## cubic CuGeBi (F-43m)
LDA results
volume per atom: 21 A^3/atom

## orthorhombic Ru3Ni intermetallic (Pmm2)
HISS results
computed energy gap: 0.0 eV

## tetragonal LaCo2B2 (lanthanum cobalt boride) (I4/mmm)
GGA-PBEsol results
product of resistivity and electron mean free path along the c direction: 10.78 10⁻¹⁶ Ω m²

## AlN (R3m), -1.6% uniaxial strain along [0001]
GGA-PBEsol results
remark: without LO-TO splitting
highest optical phonon frequency at Γ: 858 cm-1
measured: AlN (F-43m): highest zone-centre phonon = 646 cm⁻¹ (film, infrared spectroscopic ellipsometry)

## orthorhombic K2ScRuO6 (potassium scandium ruthenium oxide) (Amm2)
HSE06 results
remark: doubtful: the cells may be in different spin or electronic states, so their differences needn't come from the stated change
electronic density of states near the Fermi level (within about 0.2 eV): 0.203 states/eV per atom
spin polarisation in the vicinity of the Fermi level: 100 %
maximum atom-resolved spin moment: 0.776 Bohr magnetons

## Sc4Se3SCl4 (Fmm2), +2% biaxial strain in the (001) plane
rVV10 results
computed energy gap: 1.5 eV

## trigonal ordered In0.25Al0.75Sb0.75As0.25 (P3m1)
BEEF-vdW results
formation energy from the elements: -0.2 eV per atom

## Ti4RhAu (P4/mmm)
MACE-MPA-0 (machine-learned potential) results
second-order elastic constant C44: 92.79 GPa
isotropic Poisson ratio (VRH): 0.323
vL (polycrystal): 5.464 km s⁻¹
polycrystalline shear wave velocity: 2.794 km s⁻¹
Debye temperature from elastic constants: 367.9 K

## rhombohedral Ag4CaAs2 (silver calcium arsenide) (R-3m)
vdW-DF-cx results
electronic density of states near the Fermi level (within about 0.2 eV): 0.118 states/eV per atom

## Ba2HfZrAu4Ga4 (Imm2)
WC results
remark: doubtful: it includes the strain energy of another functional's geometry
formation energy from the elements: -0.7 eV per atom

## orthorhombic TiWMoSi6 (titanium tungsten molybdenum silicide) (Fmm2)
r²SCAN results
ρ: 6.745 g cm⁻³
mean distance to the closest neighbouring atom: 2.616 Å
a-axis length: 4.555 Å
unit-cell edge length b: 7.887 Å
unit cell dimension c: 13.60 Å
⟨d⟩ from the Ti site to its 10 NNs: 2.625 Å

## orthorhombic Pd3Cu5 intermetallic (Cmmm)
r²SCAN results
remark: doubtful
electronic density of states near the Fermi level (within about 0.2 eV): 0.388 states/eV per atom

## monoclinic ZrSSe (P2_1/m)
rev-vdW-DF2 results
total energy with respect to the P3m1 structure: 2.34 meV per atom

## Cr2CSn (P63/mmc)
r²SCAN results
remark: doubtful: the run may have ended in a false, metastable or unconverged electronic or spin state
volume per atom: 13 A^3/atom

## cubic Rh2CuAl intermetallic (Fm-3m)
LDA results
wavenumber of the lowest-lying optical phonon at the Brillouin zone centre (negative if imaginary): 186.3 cm-1

## triclinic In2AlGa3N6 (indium aluminum gallium nitride) (P1)
HSE06 results
computed energy gap: 2.3 eV

## tetragonal magnesium germanide (P4/nmm)
LDA (VWN) results
electronic density of states near the Fermi level (within about 0.2 eV): 0.284 states/eV per atom

## cubic KLuRuH6 (potassium lutetium ruthenium hydride) (F-43m)
PBEsol+SOC results
remark: doubtful
direction-averaged hole mass mh (harmonic mean): 6.063 m₀

## cubic Cs2RbSbF6 (Fm-3m)
LDA results
formation energy from the elements: -3.0 eV per atom

## tetragonal Ta2WNi intermetallic (P4/mmm)
GGA-PBEsol results
volume per atom: 15 A^3/atom

## monoclinic AgAu2Cu2 intermetallic (C2/m)
PET-OMAD-S (machine-learned potential) results
formation energy from the elements: 0.0 eV per atom

## SnS2 (I-42d)
r²SCAN results
formation energy from the elements: -0.4 eV per atom
measured: SnS2 (P-3m1): formation enthalpy = -167 kJ/mol (298 K)

## hexagonal TaTi2AlB8 (tantalum titanium aluminum boride) (P6/mmm)
GGA-PBEsol results
wavenumber of the lowest-lying optical phonon at the Brillouin zone centre (negative if imaginary): 133.2 cm-1
e-ph resistivity at 300 K (I ∥ ab): 12.56 μΩ cm
phonon-limited resistivity along the c axis at 300 K: 20.27 μΩ cm
EPC constant λ: 0.287
mean free path le of conduction electrons at 300 K: 12.69 nm

## trigonal BaTiAs2O8 (P-3)
MACE-MPA-0+D3(BJ) (machine-learned potential) results
second-order elastic constant C44: 23.96 GPa
isotropic Poisson ratio (VRH): 0.252
vL (polycrystal): 4.019 km s⁻¹
polycrystalline shear wave velocity: 2.315 km s⁻¹
Debye temperature from elastic constants: 313.5 K

## tetragonal Sc2MoO6 (scandium molybdenum oxide) (I-42m)
LDA results
computed smallest valence-to-conduction band gap at the same k-point: 3.285 eV

## monoclinic strontium plumbate (C2/m)
r²SCAN results
direction-averaged hole mass mh (harmonic mean): 1.779 m₀
maximum zone-centre vibrational frequency of the computational cell: 601.1 cm-1

## tetragonal scandium tantalate (I4_1/a)
MACE-MPA-0 (machine-learned potential) results
formation energy from the elements: -3.3 eV per atom

## trigonal ordered Ga0.5Al1.5BP3 (P3m1)
LDA results
remark: doubtful: it includes the strain energy of another functional's geometry
formation energy from the elements: -0.3 eV per atom

## monoclinic Zn3PdAg intermetallic (C2/c)
GGA-PBEsol results
wavenumber of the lowest-lying optical phonon at the Brillouin zone centre (negative if imaginary): 48.05 cm-1

## trigonal MnNiPdS6 (manganese nickel palladium sulfide) (P312)
rVV10 results
remark: not the ground state; doubtful: it relaxed to a cell whose proportions differ from the given one's by over 8%
formation energy from the elements: -0.4 eV per atom

## B1 tantalum carbide
SCAN results
electronic density of states near the Fermi level (within about 0.2 eV): 0.300 states/eV per atom
⟨vF⟩: 9.956 10⁵ m/s

## tetragonal YLi5F8 (yttrium lithium fluoride) (I-4m2)
GGA-PBEsol results
second-order elastic constant C44: 36.51 GPa
isotropic Poisson ratio (VRH): 0.305
vL (polycrystal): 6.083 km s⁻¹
polycrystalline shear wave velocity: 3.221 km s⁻¹
Debye temperature from elastic constants: 498.1 K